DFT results

Al2GaP3 (P3m1) was studied in DFT-PBE, where its ρ equals 2.874 g cm⁻³, its average nearest-neighbor distance ⟨d_NN⟩ equals 2.382 angstrom, its lattice parameter a equals 3.893 angstrom, its c equals 9.534 angstrom and its Al-site bond length averaged over the 4 nearest neighbours equals 2.383 angstrom.
Within DFT-PBEsol, ordered Si0.5Sn0.5 (P3m1) is found to have a ρ of 4.556 g cm⁻³, an average nearest-neighbor distance ⟨d_NN⟩ of 2.534 angstrom, a lattice parameter a of 4.199 angstrom, a c of 21.02 angstrom and a Sn-site bond length averaged over the 4 nearest neighbours of 2.676 angstrom.
Within DFT-PBEsol, NbFeZn2 (P4/mmm) is found to have a ρ of 8.337 g cm⁻³, an average nearest-neighbor distance ⟨d_NN⟩ of 2.610 angstrom, a lattice parameter a of 2.725 angstrom, a c of 7.498 angstrom and a Nb-site bond length averaged over the 14 nearest neighbours of 2.920 angstrom.
Within DFT-PBEsol, Al2Ni (P-3m1) is found to have a ρ of 4.613 g cm⁻³, an average nearest-neighbor distance ⟨d_NN⟩ of 2.452 angstrom, a lattice parameter a of 2.781 angstrom, a c of 6.056 angstrom and a Ni-site bond length averaged over the 12 nearest neighbours of 2.616 angstrom.
Within DFT-PBE, ordered Ga0.5Sc0.5N (Pmc21) is found to have a ρ of 4.513 g cm⁻³, an average nearest-neighbor distance ⟨d_NN⟩ of 2.003 angstrom, a lattice parameter a of 3.383 angstrom, a b lattice parameter of 5.944 angstrom, a c of 5.223 angstrom and a Sc-site bond length averaged over the 4 nearest neighbours of 2.105 angstrom.
When Sb2Te3 (R-3m) is measured, the density is 6.488 g/cm³. Sb2Te3 (Immm) was studied in r2SCAN+D3(BJ), where its ρ equals 6.719 g cm⁻³, its average nearest-neighbor distance ⟨d_NN⟩ equals 3.079 angstrom, its lattice parameter a equals 4.384 angstrom, its b lattice parameter equals 6.278 angstrom, its c equals 22.50 angstrom and its shortest distance between antimony and a neighbouring atom equals 3.028 angstrom.
Within DFT-PBE, LaTiO3 (P3m1) is found to have a ρ of 5.775 g cm⁻³, an average nearest-neighbor distance ⟨d_NN⟩ of 2.170 angstrom, a lattice parameter a of 3.658 angstrom, a c of 5.825 angstrom and a Ti-site bond length averaged over the 4 nearest neighbours of 2.079 angstrom.
In the lab, Nb3Si (Pm-3m) shows a = 4.211 Å (cubic, Cu3Au type). In the lab, Nb3Si (hexagonal) shows a density of 7.8 g/cm³. Nb3Si (Pm-3m) was studied in DFT (r2SCAN), where its ρ equals 7.625 g cm⁻³, its average nearest-neighbor distance ⟨d_NN⟩ equals 2.869 angstrom, its lattice parameter a equals 4.058 angstrom and its Si-site bond length averaged over the 12 nearest neighbours equals 2.869 angstrom.
Measurements on GaSe (R3m) find a = 3.755, c = 23.92 Å (3-layer polytype). Measurements on GaSe (hexagonal, layered) find a density of 5.03 g/cm³. 3R-GaSe was studied in PBE+D3(BJ), where its ρ equals 5.056 g cm⁻³, its average nearest-neighbor distance ⟨d_NN⟩ equals 2.460 angstrom, its lattice parameter a equals 3.773 angstrom, its c equals 23.76 angstrom and its shortest distance between gallium and a neighbouring atom equals 2.444 angstrom.
AgNiF4 (Cmmm) was studied in DFT-PBE (remark: doubtful), where its ρ equals 4.953 g cm⁻³, its b lattice parameter equals 7.278 angstrom and its Ag-site bond length averaged over the 6 nearest neighbours equals 2.351 angstrom.
InBNSb (R3m) was studied in DFT-PBE, where its ρ equals 6.094 g cm⁻³, its average nearest-neighbor distance ⟨d_NN⟩ equals 1.903 angstrom, its lattice parameter a equals 3.669 angstrom, its c equals 18.33 angstrom and its average distance from the B site to its first coordination shell equals 1.516 angstrom.
As measured, HfSiO4 (hafnon, I41/amd) has a density of 6.976 g/cm³ (X-ray). Within DFT-PBE, HfSiO4 (P21/m) is found to have a ρ of 6.829 g cm⁻³, an average nearest-neighbor distance ⟨d_NN⟩ of 1.745 angstrom, a lattice parameter a of 5.421 angstrom, a b lattice parameter of 3.622 angstrom, a c of 6.858 angstrom and a cell angle beta (conventional cell) of 102.2 °.
Experiment gives LiBr (Fm-3m) a density of 3464 kg/m³ (298 K). Within DFT-PBEsol, zinc-blende LiBr is found to have a ρ of 2.947 g cm⁻³, an average nearest-neighbor distance ⟨d_NN⟩ of 2.514 angstrom, a lattice parameter a of 5.806 angstrom and a Li-site bond length averaged over the 4 nearest neighbours of 2.514 angstrom.
Within DFT-PBEsol, CoAl2 (I4/mmm) is found to have a ρ of 4.238 g cm⁻³, an average nearest-neighbor distance ⟨d_NN⟩ of 2.415 angstrom, a lattice parameter a of 3.966 angstrom, a c of 11.25 angstrom and an average distance from the Al site to its first coordination shell of 2.684 angstrom.
Experimentally, unstrained TiN (Fm-3m) has a density of 5.43 g/cm³ (theoretical density). rock-salt TiN (under biaxial strain of -1% in the (110) plane) was studied in DFT-PBEsol, where its ρ equals 5.584 g cm⁻³, its average nearest-neighbor distance ⟨d_NN⟩ equals 2.084 angstrom, its shortest bond length from N to its first coordination sphere equals 2.084 angstrom, its longest center-to-vertex distance in the N coordination polyhedron equals 2.101 angstrom and its lattice strain perpendicular to the (110) planes equals 0.608 %.
Pb7C (Amm2) was studied in DFT (r2SCAN), where its ρ equals 9.189 g cm⁻³, its average nearest-neighbor distance ⟨d_NN⟩ equals 2.707 angstrom, its lattice parameter a equals 3.570 angstrom, its b lattice parameter equals 8.645 angstrom and its c equals 17.13 angstrom.
PtFe5 (P-3m1) was studied in DFT-PBEsol, where its ρ equals 10.71 g cm⁻³, its average nearest-neighbor distance ⟨d_NN⟩ equals 2.501 angstrom, its lattice parameter a equals 2.642 angstrom, its c equals 12.16 angstrom and its Fe-site bond length averaged over the 12 nearest neighbours equals 2.578 angstrom.
HfSi3O8 (Pmm2) was studied in DFT-PBE, where its ρ equals 5.822 g cm⁻³, its average nearest-neighbor distance ⟨d_NN⟩ equals 1.817 angstrom, its lattice parameter a equals 6.244 angstrom, its b lattice parameter equals 6.251 angstrom, its c equals 5.712 angstrom and its Hf-site bond length averaged over the 6 nearest neighbours equals 2.023 angstrom.
Y2GeSiO7 (Cm) was studied in DFT-PBEsol, where its ρ equals 4.377 g cm⁻³, its average nearest-neighbor distance ⟨d_NN⟩ equals 1.783 angstrom, its b lattice parameter equals 9.042 angstrom, its c equals 4.846 angstrom and its Y-site bond length averaged over the 6 nearest neighbours equals 2.260 angstrom.
In experiments on PdS2 (Pbca), the density is 4.91 g/cm³. PdS2 (I41/amd) was studied in DFT-PBE, where its ρ equals 4.285 g cm⁻³, its average nearest-neighbor distance ⟨d_NN⟩ equals 2.347 angstrom, its lattice parameter a equals 4.656 angstrom, its c equals 12.20 angstrom and its S-site bond length averaged over the 3 nearest neighbours equals 2.403 angstrom.
TiPtSSe3 (P3m1) was studied in PBE+D3(BJ), where its ρ equals 7.030 g cm⁻³, its average nearest-neighbor distance ⟨d_NN⟩ equals 2.494 angstrom, its lattice parameter a equals 3.604 angstrom, its c equals 10.75 angstrom and its Ti-site bond length averaged over the 6 nearest neighbours equals 2.520 angstrom.
Within DFT-PBEsol, rock-salt SnC is found to have a ρ of 8.131 g cm⁻³, an average nearest-neighbor distance ⟨d_NN⟩ of 2.372 angstrom, a lattice parameter a of 4.744 angstrom and a Sn-site bond length averaged over the 6 nearest neighbours of 2.372 angstrom.
Within DFT (r2SCAN), Sn2GeGa5 (P3m1) is found to have a ρ of 5.695 g cm⁻³, an average nearest-neighbor distance ⟨d_NN⟩ of 2.614 angstrom, a lattice parameter a of 4.118 angstrom and a c of 13.08 angstrom.
Within DFT-PBE, Te2SO9 (Cmmm) is found to have a ρ of 4.397 g cm⁻³, an average nearest-neighbor distance ⟨d_NN⟩ of 1.799 angstrom, a lattice parameter a of 7.134 angstrom, a b lattice parameter of 12.02 angstrom, a c of 3.799 angstrom and a Te-site bond length averaged over the 6 nearest neighbours of 1.947 angstrom.
Ga4PAs2Sb (Cm) was studied in DFT-PBEsol, where its ρ equals 5.157 g cm⁻³, its average nearest-neighbor distance ⟨d_NN⟩ equals 2.424 angstrom, its lattice parameter a equals 13.41 angstrom, its b lattice parameter equals 4.047 angstrom, its c equals 7.008 angstrom and its cell angle beta (conventional cell) equals 100.0 °.
Within DFT (LDA), IrCoNiSi6 (Imm2) is found to have a ρ of 6.605 g cm⁻³, an average nearest-neighbor distance ⟨d_NN⟩ of 2.311 angstrom, a lattice parameter a of 3.809 angstrom, a b lattice parameter of 5.508 angstrom, a c of 11.46 angstrom and an Ir-site bond length averaged over the 8 nearest neighbours of 2.436 angstrom.
In the lab, In (A6, I4/mmm) shows a density of 7.31 g/cm³ (298 K). In (Fm-3m) was studied in DFT-PBEsol, where its ρ equals 7.438 g cm⁻³, its average nearest-neighbor distance ⟨d_NN⟩ equals 3.310 angstrom, its lattice parameter a equals 4.681 angstrom and its In-site bond length averaged over the 12 nearest neighbours equals 3.310 angstrom.
Ga4Sb3Bi (P-43m) (under biaxial strain of +1.6% in the (001) plane) was studied in DFT-PBE, where its ρ equals 5.643 g cm⁻³, its average nearest-neighbor distance ⟨d_NN⟩ equals 2.725 angstrom, its shortest bond length from Ga to its first coordination sphere equals 2.718 angstrom, its longest center-to-vertex distance in the Ga coordination polyhedron equals 2.772 angstrom and its lattice strain perpendicular to the (001) planes equals -1.436 %.
Within DFT (r2SCAN), ordered GaP0.875As0.125 (Cm) is found to have a ρ of 4.297 g cm⁻³, an average nearest-neighbor distance ⟨d_NN⟩ of 2.363 angstrom, a lattice parameter a of 13.41 angstrom, a b lattice parameter of 7.744 angstrom, a c of 6.705 angstrom and a cell angle beta (conventional cell) of 109.5 °.
Experimentally, ZnCo2Ge (Fm-3m) has a = 5.74 Å (MnCu2Al type). Within DFT-PBEsol, ZnCo2Ge (Fm-3m) (remark: doubtful) is found to have a ρ of 9.375 g cm⁻³, an average nearest-neighbor distance ⟨d_NN⟩ of 2.451 angstrom, a lattice parameter a of 5.660 angstrom and a Zn-site bond length averaged over the 8 nearest neighbours of 2.451 angstrom.
PbSi5N8 (Pm) was studied in DFT-PBE, where its ρ equals 4.685 g cm⁻³, its average nearest-neighbor distance ⟨d_NN⟩ equals 1.772 angstrom, its lattice parameter a equals 7.734 angstrom, its b lattice parameter equals 3.016 angstrom, its c equals 7.929 angstrom and its cell angle beta (conventional cell) equals 118.2 °.
CrMoN2 (R-3m) was studied in DFT-PBEsol (remark: not the ground state), where its ρ equals 7.899 g cm⁻³, its average nearest-neighbor distance ⟨d_NN⟩ equals 2.070 angstrom, its lattice parameter a equals 2.921 angstrom, its c equals 15.01 angstrom and its Cr-site bond length averaged over the 6 nearest neighbours equals 2.038 angstrom.